Calculated properties

MgCdZnTe3 [#44] | r2SCAN (remark: without LO-TO splitting) | highest zone-center phonon frequency 275 cm⁻¹
MgHg3S4 [#115] | PET-MAD-S 1.6 (machine-learned potential) (remark: without LO-TO splitting) | highest zone-center phonon frequency 346 cm⁻¹
TaWMo2 [#65] | PET-OMat-S (machine-learned potential) (remark: without LO-TO splitting) | highest zone-center phonon frequency 232 cm⁻¹
Zr3Sc3Ru2Pd4 [#139], under biaxial strain of +1.6% in the (110) plane, other dimensions fixed | r2SCAN (remark: without LO-TO splitting) | highest zone-center phonon frequency 252 cm⁻¹
MgPbF6 [#148] | PBEsol (remark: without LO-TO splitting) | highest zone-center phonon frequency 501 cm⁻¹
Pt2Cu3 [#166] | SevenNet-l3i5 (machine-learned potential) (remark: without LO-TO splitting) | highest zone-center phonon frequency 254 cm⁻¹
Cu2CdSiS2Te2 [C2] | LDA (remark: without LO-TO splitting) | highest zone-center phonon frequency 469 cm⁻¹
Ge3Se2Te [C2/c] | PBEsol (remark: without LO-TO splitting) | highest zone-center phonon frequency 177 cm⁻¹
Ba4CuZn [#123] | HSE06 (remark: without LO-TO splitting) | highest zone-center phonon frequency 103 cm⁻¹
AuPt2Zn [P4/mmm] | PET-OMat-S (machine-learned potential) (remark: without LO-TO splitting) | highest zone-center phonon frequency 174 cm⁻¹
KAgPbF6 [#149] | PBEsol (remark: without LO-TO splitting) | highest zone-center phonon frequency 465 cm⁻¹
InGa2N2As [P3m1] | HSE06 (remark: without LO-TO splitting) | highest zone-center phonon frequency 657 cm⁻¹
Sn7Ge4Si [P3m1], +0.8% biaxial strain in the (0001) plane | PBEsol (remark: without LO-TO splitting) | highest zone-center phonon frequency 315 cm⁻¹
Zr2SnPtSe8 [#156], (0001) plane strained biaxially by +2% | rVV10 (remark: without LO-TO splitting) | highest zone-center phonon frequency 230 cm⁻¹
VFeCoSn [#216] | AM05 (remark: without LO-TO splitting) | highest zone-center phonon frequency 240 cm⁻¹
2H-SiC [#186], +1.6% uniaxial strain parallel to [1-100] | PBEsol (remark: without LO-TO splitting) | highest zone-center phonon frequency 823 cm⁻¹ [measured: unstrained SiC (3C (zinc blende), F-43m): highest zone-centre phonon 797.5 cm⁻¹ (292 K, FTIR reflectance)]
Ge3C [#166] | PET-OMat-S (machine-learned potential) (remark: without LO-TO splitting) | highest zone-center phonon frequency 648 cm⁻¹
LaNiBi [#216], applied [001]–[110] shear of +2.4% | HSE06 (remark: without LO-TO splitting) | highest zone-center phonon frequency 141 cm⁻¹
Sn2Ge5Si [P3m1], -3% uniaxial strain along [0001] | r2SCAN (remark: without LO-TO splitting) | highest zone-center phonon frequency 394 cm⁻¹
Sn3Si7 [I-4m2], -1% biaxial strain in the (001) plane | PBEsol (remark: without LO-TO splitting) | highest zone-center phonon frequency 468 cm⁻¹
Sn2Cd2SSe3 [R3m] | r2SCAN (remark: without LO-TO splitting) | highest zone-center phonon frequency 211 cm⁻¹
TaNb2Cr2Mo [#65] | r2SCAN (remark: without LO-TO splitting) | highest zone-center phonon frequency 261 cm⁻¹
PbLaZnNbO6 [R3] | SevenNet-0 (machine-learned potential) (remark: without LO-TO splitting) | highest zone-center phonon frequency 714 cm⁻¹
ScRhPt2 [#123] | SevenNet-0 (machine-learned potential) (remark: without LO-TO splitting) | highest zone-center phonon frequency 183 cm⁻¹